Calculated properties

We ran r2SCAN meta-GGA on Al2Ir [I4/mmm] and found that its V/N is 14.2 Å3/atom. When Ca2Se4Si [Pnma] is calculated with an estimate of Ce³⁺'s light (r²SCAN+U ΔSCF and a learned potential's force constants), the estimated Ce³⁺ Stokes shift is 0.32 eV and the estimated FWHM of each of the two Ce³⁺ emission bands at room temperature is 218 meV. We ran r2SCAN meta-GGA on CuKSSe2Ti [Cmcm] and found that its shear elastic modulus is 28 GPa and its Young's modulus is 68 GPa. We ran r2SCAN meta-GGA on AgCTi2 [P4/nmm] and found that its V/N is 14.0 Å3/atom.